Computed values

We ran PET-OMat-S (machine-learned potential) on InCuNiSn intermetallic [Pmm2] and found that its bulk modulus is 79 GPa.
We ran LAK on rock-salt ZrN [Fm-3m] and found that its bulk modulus is 251 GPa. When it is measured, the bulk modulus is 248 GPa.
We ran PET-OMat-S (machine-learned potential) on Fe$_{2}$CoAl intermetallic [P4/mmm] and found that its bulk modulus is 155 GPa.
When Re$_{4}$Ag intermetallic [I4/mmm] is calculated with SevenNet-l3i5 (machine-learned potential), the bulk modulus is 278 GPa.
We ran RPBE on SiGe [P63/mmc] and found that its bulk modulus is 61 GPa.
We ran revPBE on Co [Fm-3m] and found that its bulk modulus is 195 GPa. As measured, it has a bulk modulus of 182 GPa (300 K).
We ran PET-OMat-S (machine-learned potential) on barium ferroniobate (Ba$_{2}$FeNbO$_{6}$) [P4/mmm] (remark: not the ground state) and found that its bulk modulus is 139 GPa.
We ran MACE-MPA-0 (machine-learned potential) on tantalum niobium nitride (TaNbN) [Cm] and found that its bulk modulus is 277 GPa.
When rock-salt ZrC [Fm-3m] is calculated with DFT-PBEsol, the bulk modulus is 237 GPa. Experimentally, it has a bulk modulus of 206 GPa (298 K).
When Al$_{3}$PAs$_{2}$ [Cc] is calculated with PET-OMat-S (machine-learned potential), the bulk modulus is 72 GPa.
We ran DFT-PBE on Mg$_{2}$PI [P3m1] and found that its bulk modulus is 44 GPa.
We ran MACE-MPA-0 (machine-learned potential) on VGeSi [Fdd2] and found that its bulk modulus is 170 GPa.
We ran EAM (force field) on TiNi5 [F-43m] and found that its bulk modulus is 134 GPa.
We ran DFT-PBEsol on anatase-type tin(IV) oxide and found that its bulk modulus is 152 GPa. In the lab, SnO2 (P42/mnm) shows a bulk modulus of 205 GPa.
When Ru [Fm-3m] is calculated with DFT-r2SCAN, the bulk modulus is 332 GPa. Experimentally, Ru (P63/mmc) has a bulk modulus of 320.8 GPa (298 K, isothermal).
We ran DFT-PBEsol on In$_{3}$BP$_{2}$As$_{2}$ [Pmm2] and found that its bulk modulus is 70 GPa.
We ran DFT-r2SCAN on platinum diphosphide (PtP$_{2}$) [Pa$\bar{3}$] (with the lattice vectors of PtAs$_{2}$) and found that its bulk modulus is 83 GPa.
When CsCl-type AgLu is calculated with DFT-r2SCAN, the bulk modulus is 83 GPa.
We ran DFT-PBE on PbMgO2 [P4/nmm] and found that its bulk modulus is 38 GPa.
When lead hafnium titanium oxide (Pb$_{2}$HfTiO$_{6}$) [P4mm] is calculated with SevenNet-0 (machine-learned potential), the bulk modulus is 100 GPa.
When Al$_{2}$Ga$_{2}$N$_{3}$Sb [P3m1] is calculated with PET-OMat-S (machine-learned potential), the bulk modulus is 98 GPa.
We ran MACE-MPA-0 (machine-learned potential) on CdLi$_{2}$SiTe$_{4}$ [I$\bar{4}$] and found that its bulk modulus is 24 GPa.
We ran PET-MAD-S 1.6 (machine-learned potential) on diamond-cubic germanium [Fd$\bar{3}$m] and found that its bulk modulus is 60 GPa. Experiment gives it a bulk modulus of 75 GPa (4-coordinated).
We ran DFT-PBEsol on KAl$_{2}$Ga intermetallic [F$\bar{4}$3m] and found that its bulk modulus is 39 GPa.